When β-tridymite silicon(IV) oxide (uniaxial strain ∥ [0001]: -0.8%) is calculated with RPBE, the softest optical mode frequency at q = 0 (negative if unstable) is -120.7 1/cm.
When Ag3AuCu2Sn2 (Amm2, no. 38) (pressurized to 5 GPa) is calculated with LAK, the volume per atom is 17.9 Å3/atom.
We ran PBE on a free-standing 2D crystal of GeSb2Te4 (GST-124) and found that its VBM depth below vacuum is 4.94 eV.
When RbPbI2Br (Pmmm, no. 47) is calculated with optB88-vdW, the hole effective mass (harmonic mean over directions) is 0.431 m0.
We ran PBEsol on BaY2HfO6 (R32) and found that its ΔH_f is -3.24 eV atom⁻¹.
We ran LDA on 2H-vanadium(IV) selenide (P63/mmc, no. 194) and found that its net spin moment is 0.18 μB per atom.
We ran PET-MAD-S 1.6 (machine-learned potential) on CdSnP2 (cadmium tin diphosphide) (R3m, no. 160) (uniaxial strain ∥ [1-100]: -2.4%) and found that its volume per atom is 25.6 Å3/atom.
Experimentally, Bi (R-3m) has a = 4.546, c = 11.862 Å (rhombohedral, 298 K, hexagonal axes) and a density of 9.808 g/cm³ (α). We ran PBE on rhombohedral elemental bismuth and found that its cell parameter a is 4.584 Å, its c is 12.12 Å, its mass per unit volume is 9.443 g/cm3 and its average nearest-neighbor distance ⟨d_NN⟩ is 3.106 Å.
When GaAl3B2P6 (Cm, no. 8) is calculated with PET-MAD-S 1.6 (machine-learned potential), the θ_D from elastic constants is 619.3 K.
When Ni8CO (P4/mmm, no. 123) (uniaxial strain ∥ [001]: +3%) is calculated with PBEsol, the volume per atom is 10.3 Å3/atom.
When LiAgAu2I8 (P-1, no. 2) is calculated with SevenNet-0+D3(BJ) (machine-learned potential), the ΔH_f is -0.58 eV atom⁻¹.
When TiNb3O8 (Immm, no. 71) (pressurized to 8 GPa) is calculated with r2SCAN, the volume per atom is 11.1 Å3/atom.
When ordered Ge0.125Si0.875 (Pmm2, no. 25) is calculated with PBEsol (remark: without LO-TO splitting), the top zone-centre optical mode is 501 1/cm.
When GeSi2N4 (P21/m, no. 11) (uniaxial strain ∥ [001]: -0.5%) is calculated with GFN1-xTB (tight binding), the volume per atom is 11.8 Å3/atom.
When W2MoC2Si (Amm2, no. 38) ([001], [010] shear strain component = +2.25%) is calculated with LDA, the computed E_g is 0.00 eV.
When La2FeAlO6 (P4/mmm, no. 123) is calculated with PBE, the electronic density of states near the Fermi level (within about 0.2 eV) is 0.253 states/eV per atom, the degree of spin polarisation around E_F is -55.60 % and the largest single-site spin moment (m_max) is 2.106 μB.
When SrFI (P63/mmc) is calculated with PBE, the ΔH_f is -2.84 eV atom⁻¹.
We ran PBE+D3(BJ) on VWMo2S8 (P3m1, no. 156) and found that its electronic density of states near the Fermi level (within about 0.4 eV) is 0.157 states/eV per atom, its degree of spin polarisation around E_F is -22.19 % and its largest single-site spin moment (m_max) is 0.727 μB.
In experiments on GeTe (R3m), the highest zone-centre phonon is 122 cm⁻¹ (rhombohedral, A1 mode, Raman). When alpha-germanium(II) telluride (R3m, no. 160) is calculated with PBEsol (remark: without LO-TO splitting), the top zone-centre optical mode is 126 1/cm.
When Sn2GeC (I212121, no. 24) (+3.6% biaxial strain parallel to (001)) is calculated with PBEsol, the maximum first-shell bond length around tin is 2.801 Å and the lattice strain Δd/d_0 of the (001) planes is -4.931 %.
We ran GW (G₀W₀@PBEsol) on ordered Ge0.5Si0.5O2 (Cmmm, no. 65) (uniaxial [010] strain of +3%, laterally clamped) and found that its computed E_g is 4.64 eV.
We ran MACE-MPA-0 (machine-learned potential) on ordered Si0.5Ge0.5 (P3m1, no. 156) (pressurized to 2 GPa) and found that its softest optical mode frequency at q = 0 (negative if unstable) is 61.58 1/cm.
When CdZn5S3Se3 (Cm) (-1% biaxial strain in the (001) plane) is calculated with PBEsol, the average electron effective mass is 0.13 m0.
When Sc2YGaN4 (Pmmm, no. 47) (fixed Sc2InGaN4 cell) is calculated with PBEsol, the average nearest-neighbor distance ⟨d_NN⟩ is 2.180 Å and the average distance from the Y site to its 6 nearest neighbors is 2.300 Å.
When VTiCN (P4/mmm, no. 123) ([001], [110] shear strain component = +1.2%) is calculated with SevenNet-0 (machine-learned potential), the total energy per atom referenced to zero strain is 0.371 meV/atom and the τ is 1.036 GPa.
When PdPb2Zn (Pmm2, no. 25) is calculated with r2SCAN (remark: doubtful), the average v_F is 8.726 10⁵ m/s.
In the lab, unstrained BaZrO3 (Pm-3m) shows a volume of 14.73 Å³/atom (diffraction). When cubic barium zirconium oxide (Pm-3m, no. 221) (uniaxial strain ∥ [111]: +1%) is calculated with RPBE, the volume per atom is 15.5 Å3/atom.
When chalcopyrite AgGaSe2 (I-42d) (+4.5% biaxial strain in the (001) plane) is calculated with PBEsol, the total energy per atom referenced to zero strain is 15.24 meV/atom and the mean biaxial stress (tension positive) is 2.172 GPa.
When TiNbGeSi3 (C2) (+1% uniaxial strain along [100]) is calculated with PBEsol, the maximum first-shell bond length around silicon is 3.277 Å and the ⟨ε_⊥⟩ is -0.155 %.
When CsNiSnO4 (P21, no. 4) is calculated with r2SCAN, the largest single-site spin moment (m_max) is 1.950 μB.
We ran PBE on PdNiSi (F-43m, no. 216) and found that its ΔH_f is -0.16 eV atom⁻¹.
We ran GFN1-xTB (tight binding) on MoWS2Se2 (P-6m2, no. 187) ((0001) biaxial strain, ε_∥ = +1.5%, ε_⊥ = 0) and found that its hole effective mass (harmonic mean over directions) is 1.010 m0, its total energy per atom referenced to zero strain is 4.916 meV/atom and its mean biaxial stress (tension positive) is 2.811 GPa.